BaLi2Se2 [I4/mmm, no. 139] was studied in LDA (remark: without LO-TO splitting), where its highest Γ-point phonon frequency equals 423 1/cm.
AlB5N3P3 [Cm, no. 8] was studied in PET-OMAD-S+D3(BJ) (machine-learned potential) (remark: without LO-TO splitting), where its highest Γ-point phonon frequency equals 1384 1/cm.
Within PET-OMat-S (machine-learned potential), NaVO2S [P4/mmm, no. 123] (remark: without LO-TO splitting) is found to have a highest Γ-point phonon frequency of 445 1/cm.
Measurements on unstrained GaP (zinc blende, F-43m) find a highest zone-centre phonon of 367 cm⁻¹ (Raman spectroscopy). Within PBE, gallium monophosphide (GaP) [F-43m, no. 216] (fixed InP cell) (remark: without LO-TO splitting) is found to have a highest Γ-point phonon frequency of 250 1/cm.
Within PBE, titanium orthosilicate (TiSiO4) [Cmmm, no. 65] ([001] axis strained uniaxially by +2%) (remark: without LO-TO splitting) is found to have a highest Γ-point phonon frequency of 821 1/cm.
SrMgAgN [F-43m, no. 216] was studied in PBEsol (remark: without LO-TO splitting), where its highest Γ-point phonon frequency equals 186 1/cm.
Hg4SSeTe2 [P4/mmm, no. 123] was studied in SevenNet-l3i5 (machine-learned potential) (remark: without LO-TO splitting), where its highest Γ-point phonon frequency equals 160 1/cm.
Within PET-OMat-S (machine-learned potential), AgTaNbMo3 [Cmm2, no. 35] (remark: without LO-TO splitting) is found to have a highest Γ-point phonon frequency of 228 1/cm.
MoWS2Te2 [P-6m2, no. 187] was studied in PBE+D3(BJ) (remark: without LO-TO splitting), where its highest Γ-point phonon frequency equals 404 1/cm.
A nanosheet of MoReS4 (in-plane ε_xx = ε_yy = +1.6%) was studied in PBE (remark: without LO-TO splitting), where its highest Γ-point phonon frequency equals 411 1/cm.
Within r²SCAN, SnSi3 [R3m] (remark: without LO-TO splitting) is found to have a highest Γ-point phonon frequency of 473 1/cm.
Cd3F2Br2Cl2 [Fmmm] was studied in PBEsol (remark: without LO-TO splitting), where its highest Γ-point phonon frequency equals 481 1/cm.
L12 AuAg3 [Pm-3m] was studied in PBEsol (remark: without LO-TO splitting), where its highest Γ-point phonon frequency equals 172 1/cm.
Experimentally, unstrained BaO2 (I4/mmm) has a highest zone-centre phonon of 843 cm⁻¹ (powder, Raman). Within MACE-MPA-0 (machine-learned potential), BaO2 [I4/mmm] (on the lattice of SrO2) (remark: without LO-TO splitting) is found to have a highest Γ-point phonon frequency of 914 1/cm.
Within PBE, MgZnO2 [P3m1, no. 156] (applied [1-100]–[11-20] shear of +4.5%) (remark: without LO-TO splitting) is found to have a highest Γ-point phonon frequency of 514 1/cm.
In experiments on CaB6 (Pm-3m), the highest zone-centre phonon is 1279 cm⁻¹ (powder, Raman at ambient pressure). Within PBEsol, calcium boride (CaB6) [Pm-3m, no. 221] (remark: doubtful: differences from other cells or methods may come from unequal k-meshes, smearings or other settings; without LO-TO splitting) is found to have a highest Γ-point phonon frequency of 1286 1/cm.
Within PBEsol, HfSiS [P4/nmm, no. 129] (remark: without LO-TO splitting) is found to have a highest Γ-point phonon frequency of 374 1/cm.
Within PBE+D3(BJ), In4P2AsSb [P-4m2, no. 115] (+1.5% biaxial (001) strain at constant perpendicular cell length) (remark: without LO-TO splitting) is found to have a highest Γ-point phonon frequency of 293 1/cm.
Within PBEsol, SnGe3 [P63mc, no. 186] (-1% (0001) biaxial strain) (remark: without LO-TO splitting) is found to have a highest Γ-point phonon frequency of 261 1/cm.
TiGeO4 [P21/c] (-3% uniaxial strain along [100]) was studied in PBEsol (remark: without LO-TO splitting), where its highest Γ-point phonon frequency equals 805 1/cm.
Pb2HfTiO6 [P4mm] was studied in PBE (remark: without LO-TO splitting), where its highest Γ-point phonon frequency equals 762 1/cm.
Within PBEsol, SnSiO4 [F-43m, no. 216] (fixed TiSiO4 cell) (remark: without LO-TO splitting) is found to have a highest Γ-point phonon frequency of 1220 1/cm.
cubic tripotassium antimonide [Fm-3m, no. 225] (at 1 GPa) was studied in PBE+D3 (remark: without LO-TO splitting), where its highest Γ-point phonon frequency equals 121 1/cm.
CrTaC2 [P4/mmm, no. 123] was studied in PBEsol (remark: without LO-TO splitting), where its highest Γ-point phonon frequency equals 674 1/cm.